Simulation summary

At the r2SCAN level, cubic BTO ([001], [110] shear strain component = +3.6%) (remark: doubtful) shows a hole conductivity effective mass (directional harmonic mean) of 1.268 m_e. According to PET-OMat-S (machine-learned potential), germanium monoselenide (GeSe) in P6_3mc, #186 (remark: doubtful: it includes the strain energy of another functional's geometry) has a total energy with respect to the Pnma structure of 98.81 meV/atom. At the r2SCAN+rVV10 level, TiV2NbO8 in Cmm2, #35 ([001], [100] shear strain component = +4.5%) shows a magnetic moment per atom of 0.25 μB/atom. At the PBEsol level, alpha-tantalum hemicarbide (biaxially strained by -1.5% in the (0001) plane, cell otherwise fixed) (remark: without LO-TO splitting) shows a top zone-centre optical mode of 692 cm-1. At the r2SCAN level, Sn3Ge2Si in P3m1, #156 shows a density of states within about 0.2 eV of the Fermi energy of 0.119 states/eV per atom. According to PBEsol, KNaSe in P4/nmm, #129 (cell parameters taken from NaAgSe) has a calculated smallest direct gap of 3.193 eV. According to HSE06@PBE, HfSi5N8 in R-3m, #166 (cell parameters taken from GeSi5N8) has a calculated smallest direct gap of 3.195 eV. According to PBE, Li5CdAg6Sn4 in Fmm2, #42 (-1% uniaxial strain parallel to [001]) has a mean atomic volume of 18.8 Å³/atom. At the PET-OMat-S+D3(BJ) (machine-learned potential) level, ZnTe in F-43m (+1% biaxial strain in the (111) plane) shows a mean atomic volume of 28.6 Å³/atom. When unstrained ZnTe (F-43m) is measured, the volume is 28.22 Å³/atom (diffraction). According to r2SCAN, LiSbS2 in I4_1/amd, #141 has a density of 3.986 g/cc, an average nearest-neighbor distance of 2.706 Å, a lattice parameter a of 5.411 Å and a lattice parameter c of 10.97 Å. At the PBE level, Sr2HfSnO6 in P4/mmm, #123 shows a calculated electronic band gap of 2.82 eV. According to PBEsol, AuGa3 in Amm2, #38 has a calculated electronic band gap of 0.00 eV. At the vdW-DF-C09 level, ScAgBr4 in P2/m (-0.8% uniaxial strain along [001]) shows a mean atomic volume of 27.3 Å³/atom. At the PET-OMat-S (machine-learned potential) level, Hg2Zn2S3Se in P3m1 shows an E_f of -0.42 eV per atom. At the PBE+D3(BJ) level, Mg2PBr in R3m, #160 (cell parameters taken from Mg2AsBr) shows a compression modulus of 24 GPa. According to SCAN, CuAu-ordered GaSb0.5As0.5 in P-4m2, #115 ((110) in-plane biaxial strain of -1.6%) has a mean atomic volume of 25.2 Å³/atom. At the r2SCAN level, BaSrHfSnO6 in Pmmm, #47 ([010] axis strained by +1.6%, remaining dimensions unchanged) (remark: doubtful) shows a hole conductivity effective mass (directional harmonic mean) of 1.213 m_e. At the LAK level, TaWMo in Fmm2 (-1.5% uniaxial strain along [100]) shows a calculated electronic band gap of 0.00 eV. According to PBE, a two-dimensional crystal of ordered Ge0.25Sn0.75O has a calculated electronic band gap of 2.44 eV. At the optB88-vdW level, 2H-NbSe2 in P63/mmc (+1% biaxial strain in the (0001) plane) shows a density of states within about 0.2 eV of the Fermi energy of 0.948 states/eV per atom. According to r2SCAN, a two-dimensional crystal of Sn4S5Te2Se has a density of states within about 0.2 eV of the Fermi energy of 0.113 states/eV per atom. At the mBJ level, lithium gallium oxide (LiGaO2) in P4_12_12, #92 (cell parameters taken from LiAlO2) shows a hole conductivity effective mass (directional harmonic mean) of 1.874 m_e. According to SCAN, Hf2VPtSi4 in Pm, #6 has a density of states within about 0.2 eV of the Fermi energy of 0.509 states/eV per atom. At the PBEsol level, Mn4Ni3Pd in Im-3m, #229 (pressure: 8 GPa) shows a magnetic moment per atom of 0.00 μB/atom. At the PET-OMat-S (machine-learned potential) level, ordered Sn0.1Si0.9 in R3m, #160 shows a softest optical mode frequency at q = 0 (negative if unstable) of 55.33 cm-1. According to PBE+D3(BJ), HfMoS4 in P-6m2 (remark: without LO-TO splitting) has a top zone-centre optical mode of 428 cm-1. At the SevenNet-l3i5+D3(BJ) (machine-learned potential) level, Cs2YAsSe in P-6m2, #187 (remark: without LO-TO splitting) shows a top zone-centre optical mode of 230 cm-1. According to PBEsol, LaBi2FeO6 in R3, #146 (pressure: 5 GPa) has a magnetic moment per atom of 0.50 μB/atom. At the GFN1-xTB (tight binding) level, zinc-blende indium(III) arsenide ((110) in-plane biaxial strain of +3%) shows a softest optical mode frequency at q = 0 (negative if unstable) of 211.3 cm-1. According to PBEsol, BaMn2SnO6 in P4/mmm, #123 has a density of states within about 0.2 eV of the Fermi energy of 0.228 states/eV per atom, a spin polarization near EF of 84.45 % and a maximum site-projected spin moment of 2.881 μ_B. According to PBEsol, Si2GeSn in R3m (+1.6% uniaxial strain along [1-100]) has a calculated electronic band gap of 0.00 eV. According to PBEsol, NbFeCo3Cu3 in P-4m2, #115 (-1.2% uniaxial strain parallel to [001]) has a mean atomic volume of 11.5 Å³/atom.